First-principles data

When alpha-Ta is calculated with PBE, the K_0 is 203 GPa. Experiment gives it a bulk modulus of 191 GPa (bcc).
We ran GFN1-xTB (tight binding) on face-centered cubic Ir and found that its K_0 is 212 GPa. Experimentally, it has a bulk modulus of 370.37 GPa (cubic, 298 K).
When hexagonal CdAlZr₄ in #187 is calculated with PET-OMAD-S (machine-learned potential), the K_0 is 97 GPa.
We ran LDA on cubic NbC in #216 and found that its K_0 is 230 GPa. In the lab, NbC (Fm-3m) shows a bulk modulus of 296 GPa.
We ran GFN1-xTB (tight binding) on Al3PAs2 in I-4m2 (on the lattice of Ga3PAs2) and found that its K_0 is 41 GPa.
When rock-salt TiN in #225 is calculated with MEAM (force field), the K_0 is 299 GPa. In experiments on it, the bulk modulus is 292 GPa.
We ran MACE-MPA-0 (machine-learned potential) on orthorhombic ordered Mg₀.₂Cd₀.₈Te in #44 and found that its K_0 is 33 GPa.
When Ta3Hf2C5 in I4/mmm is calculated with PET-MAD-S 1.6 (machine-learned potential), the K_0 is 242 GPa.
When wurtzite GaSb in P63mc (at 0.5 GPa) is calculated with PBE, the K_0 is 47 GPa. Measurements on GaSb (zincblende, F-43m) at ambient pressure find a bulk modulus of 56.3 GPa.
We ran SevenNet-0 (machine-learned potential) on Ag2VNbO6 in Fm-3m and found that its K_0 is 181 GPa.
When triclinic Al₂GaInSb₄ in #1 (ordered, space group P1, 54% unlike pairs) is calculated with PET-OMAD-S+D3(BJ) (machine-learned potential), the K_0 is 52 GPa.
When rhombohedral TiZnCTe in #160 is calculated with SevenNet-l3i5 (machine-learned potential), the K_0 is 33 GPa.
When cubic YP in #225 is calculated with PBEsol, the K_0 is 92 GPa.
When trigonal Zr₃CN₂ in #164 is calculated with MACE-MPA-0 (machine-learned potential), the K_0 is 259 GPa.
We ran optB88-vdW on zinc-blende CdS in F-43m and found that its K_0 is 55 GPa. As measured, CdS (P63mc) has a bulk modulus of 59 GPa.
We ran PBE on cubic GeSe and found that its K_0 is 58 GPa. As measured, GeSe (Pnma) has a bulk modulus of 37.9 GPa.